Computed values

[an estimate of Ce³⁺'s light (PBEsol ΔSCF and a learned potential's force constants, scaled to measurement)] Sr2LaAlO5 in Pbcm: estimated Ce³⁺ 5d–4f photoluminescence (PL) energy = 2.60 eV